First-principles data

According to r2SCAN+D3(BJ), Hf$_2$ZrS$_4$Se$_2$ in C2/m, #12 has a Voigt–Reuss–Hill shear modulus of 24.97 GPa, a Hill Young's modulus E$_H$ of 60.76 GPa and a Voigt-Reuss-Hill Poisson ratio ν$_{VRH}$ of 0.216.
At the PBEsol level, a copper-on-zinc substitution (site 5 of 5) in ZnS in Cm, #8 (1 in 15) shows a unit-cell parameter a of 6.539 Å, a b-axis lattice constant of 3.773 Å, a lattice constant c of 15.63 Å, a mean distance between the dopant and its 4 nearest neighbours of 2.267 Å and a change in average atomic volume of -0.846 %.
At the TPSS level, a neutral In vacancy in a sheet of InGaSe2 (32-atom cell) (remark: doubtful) shows a workfunction of 5.92 eV.
At the PBE+D3(BJ) level, the (110) surface of alpha-CsCl in Pm-3m (5.7 Å film) shows an electron affinity χ of 1.04 eV.
At the PBE level, beta-RuP4 in P-1 shows a unit-cell parameter a of 4.743 Å, a b-axis lattice constant of 7.198 Å, a lattice constant c of 7.578 Å, a density of 4.739 g/cm^3, a mean nearest-neighbor separation of 2.225 Å and a minimum interatomic distance of 2.174 Å. Experimentally, it has a = 4.713 Å (diffraction, on the paper's own axes) and a density of 4.84 g/cm³ (h (triclinic), 298 K, X-ray density).
At the SevenNet-l3i5 (machine-learned potential) level, the (010) surface of CoNiGeSi in Pmc2$_1$, #26 (5.8 Å film) shows a surface energy of 1.61 J m⁻².
At the SevenNet-0 (machine-learned potential) level, Mn3CoB4 in Pm shows an E$_f$ of -0.44 eV/atom.
At the PBE level, CaMg$_2$AsN in C2/m, #12 shows an average distance between N and its 4 nearest neighbours of 2.157 Å and an average distance between As and its 4 nearest neighbours of 2.750 Å.